Task: estimate the SCC-DFTB+LJ (tight binding) result for monoclinic C24H16S2 (P21/c) (under 1.5 GPa pressure) (remark: doubtful).
Answer: CBM effective mass 4.55 m_0

Q: What does r2SCAN+D3(BJ) give for trigonal AlAsSiS (P3m1)?
A: The average volume per atom is 22 A^3/atom.

Q: What does PBEsol give for tetragonal Fe5Pb (P4/mmm) (ferromagnetic (110) planes stacked antiferromagnetically)?
A: The computed bandgap energy is 0.0 eV.

Q: What does r2SCAN+D3(BJ) give for trigonal HfSnS2Te2 (P-3m1)?
A: The lattice parameter a is 3.798 Å, the cell length c is 12.64 Å, the mass density is 6.482 g/cc and the mean NN distance is 2.731 Å.

Task: estimate the vdW-DF2 result for monoclinic Mg6Te5Se (C2/m).
Answer: lowest q = 0 optical phonon frequency ν_opt (minus sign if imaginary) 34.97 cm⁻¹

Q: What does optPBE-vdW give for trigonal Ru2SiGe (P3m1) (remark: doubtful)?
A: The near-Fermi-level density of states (DOS, window half-width ≈ 0.4 eV) is 0.233 states/eV per atom.

Task: estimate the r²SCAN result for cubic TiMn4Al (F-43m) ((111)-plane biaxial strain: -3%).
Answer: near-Fermi-level density of states (DOS, window half-width ≈ 0.2 eV) 1.111 states/eV per atom, strain energy E_s 26.13 meV per atom and direction-averaged in-plane stress σ_ip (positive for tension) -11.94 GPa

Task: estimate the evGW@r2SCAN result for C6Cl4S4 (P21/c).
Answer: computed direct gap E_g,dir 3.618 eV

Q: What does r²SCAN give for monoclinic ZrTa6C7 (C2/m) ((001)-plane biaxial strain: +3%)?
A: The d_max from Zr to its first coordination shell is 2.358 Å and the out-of-plane strain normal to (001) is -1.772 %.

Q: What does GW (G0W0 from PBE) give for cubic CrRu3 (Pm-3m)?
A: The computed bandgap energy is 0.0 eV.

Task: estimate the r²SCAN result for orthorhombic AuNa2AsS4 (Pmn21) (in the unit cell of AgNa2AsS4).
Answer: m_h* (harmonic average over directions) 1.182 m_0

Q: What does HSE06+D3(BJ) give for triclinic C18H10S4 (P-1)?
A: The computed bandgap energy is 1.6 eV.

Q: What does PBEsol give for hexagonal aluminium diboride (AlB2) (P6/mmm) (remark: without LO-TO splitting)?
A: The highest-frequency Γ mode without LO–TO splitting is 984 cm⁻¹.
As measured, it has a highest zone-centre phonon of 980 cm⁻¹ (hexagonal AlB2-type, Raman scattering).

Task: estimate the rev-vdW-DF2+U result for La3Si2 (P4/mbm).
Answer: near-Fermi-level density of states (DOS, window half-width ≈ 0.2 eV) 1.119 states/eV per atom

Q: What does SG4 give for InGaPSb (P2221) (+3% biaxial strain in the (001) plane)?
A: The average volume per atom is 27 A^3/atom.

Task: estimate the PET-OMat-S (machine-learned potential) result for trigonal NiAgCu2Al6 (P3m1).
Answer: shear modulus (VRH average) 51.76 GPa, VRH Young's modulus 133.4 GPa, C11 173.9 GPa, C12 81.62 GPa, C13 53.81 GPa and C33 221.3 GPa

Task: estimate the HSE06 result for tetragonal Ca2AgCuS2F2 (P-4m2).
Answer: average volume per atom 16 A^3/atom

Q: What does r2SCAN+rVV10 give for monoclinic OsS2Br12 (C2/m)?
A: The average volume per atom is 31 A^3/atom.

Q: What does r2SCAN+rVV10 give for HfTaSe4 (P-3m1)?
A: The lattice parameter a is 3.625 Å, the cell length c is 24.91 Å, the mass density is 7.911 g/cc and the mean NN distance is 2.630 Å.

Q: What does PBEsol give for cubic lead manganese tungstate (Pb2MnWO6) (Fm-3m)?
A: The E_form is -1.7 eV/atom.

Task: estimate the PBEsol result for tetragonal VCr2CoRh4 (I4/mmm) (remark: doubtful: the k-mesh, or the interpolation on it, may be too coarse).
Answer: magnetic moment 0.2 Bohr magnetons per atom

Q: What does PBEsol give for orthorhombic Ta6CN5 (Amm2)?
A: The near-Fermi-level density of states (DOS, window half-width ≈ 0.4 eV) is 0.126 states/eV per atom.

Task: estimate the LDA result for B2 IrAl (Pm-3m) (ε_[001] = +0.75%, uniaxial) (remark: doubtful: the average over energy may be far from the value at the Fermi level itself, and can even change the other way).
Answer: near-Fermi-level density of states (DOS, window half-width ≈ 0.2 eV) 0.349 states/eV per atom

Q: What does TASK give for delafossite ScCuO2 (R-3m) (+4.5% biaxial strain in the (11-20) plane, other dimensions held) (remark: doubtful)?
A: The m_h* (harmonic average over directions) is 1.244 m_0.

Task: estimate the PBE0 result for monoclinic SrScAgTe3 (P21/m).
Answer: computed bandgap energy 1.7 eV

Task: estimate the PBEsol result for Mn3Ge (Pm-3m).
Answer: lattice parameter a 3.593 Å, mass density 8.499 g/cc, mean NN distance 2.541 Å, minimum distance from Mn to its nearest neighbors 2.541 Å and d_max from Mn to its first coordination shell 2.541 Å

Task: estimate the HSE06 result for vacancy-ordered double perovskite Rb2SeBr6 (ε_[111] = +1.2%, uniaxial) (remark: doubtful).
Answer: CBM effective mass 0.42 m_0

Q: What does PBEsol give for tetragonal LaAgSbF (P4/nmm) (ε_[001] = -1%, uniaxial)?
A: The average volume per atom is 20 A^3/atom.

Q: What does SevenNet-0 (machine-learned potential) give for tetragonal TiMoNi4Ag2 (P-4m2)?
A: The C44 is 52.31 GPa, the Poisson's ratio (Voigt–Reuss–Hill average) is 0.380, the polycrystalline longitudinal sound velocity is 4.967 km/s, the aggregate shear-wave velocity V_S is 2.185 km/s and the Debye temperature from elastic wave velocities is 306.9 K.

Task: estimate the r²SCAN result for orthorhombic TaRh (Cmmm).
Answer: average v_F 4.531 10⁵ m/s

Task: estimate the MACE-MPA-0 (machine-learned potential) result for cubic ZrCoCu4 (F-43m).
Answer: lowest q = 0 optical phonon frequency ν_opt (minus sign if imaginary) 80.34 cm⁻¹

Q: What does r²SCAN give for WPS5 (C2/c)?
A: The d_avg (S site to first-shell neighbours) is 2.151 Å.